Calculated properties

## ordered GaSe<sub>0.75</sub>S<sub>0.25</sub> (P6<sub>3</sub>mc), +1.2% (0001) biaxial strain
DD-r²SCANH results
calculated band-gap energy: 2.0 eV

## MgCN<sub>2</sub> (P6<sub>3</sub>/mmc), at a pressure of 4.5 GPa
HSE06 hybrid DFT results
calculated minimum direct band gap: 5.355 eV

## Ga<sub>2</sub>Ru<sub>2</sub>YB (P4/mmm)
vdW-DF3-opt1 results
volume: 15 Å3/atom

## rock-salt InN (Fm-3m), +1% uniaxial deformation along [111], cell otherwise fixed
r2SCAN meta-GGA results
remark: without LO-TO splitting
highest phonon wavenumber at q = 0 (without LO–TO splitting): 272 cm-1
observed: InN (F-43m): highest zone-centre phonon 457 cm⁻¹ (film, Raman scattering)

## BiSrBS<sub>4</sub> (C2/m), -2.4% (100) biaxial strain
r²SCAN+D3(BJ)-ATM results
calculated band-gap energy: 2.0 eV

## AlCsSi (P-6m2)
r2SCAN meta-GGA results
remark: doubtful: two programs disagree under PBEsol
lattice thermal conductivity (κ<sub>xx</sub> + κ<sub>yy</sub> + κ<sub>zz</sub>)/3 at room temperature: 10.37 W/m-K
300 K lattice thermal conductivity (LTC) transverse to the c axis: 13.99 W/m-K
κ<sub>L</sub> along the c axis at room temperature: 3.127 W/m-K
isotopically pure lattice thermal conductivity κ<sub>pure</sub> at room temperature, averaged over x, y and z: 10.47 W/m-K

## ordered InAs<sub>0.8</sub>Sb<sub>0.2</sub> (R3m), +1.5% uniaxial deformation along [11-20], cell otherwise fixed
PET-MAD-S 1.6 (machine-learned potential) results
remark: without LO-TO splitting
highest phonon wavenumber at q = 0 (without LO–TO splitting): 221 cm-1

## CuAgCdSnS4 (I-4)
PET-MAD-S 1.6 (machine-learned potential) results
Hill-averaged shear modulus G<sub>H</sub>: 17.07 GPa
E<sub>Hill</sub>: 46.88 GPa
elastic tensor component C<sub>11</sub>: 75.12 GPa
elastic tensor component C<sub>12</sub>: 58.08 GPa
elastic tensor component C<sub>13</sub>: 54.17 GPa
elastic tensor component C<sub>33</sub>: 70.92 GPa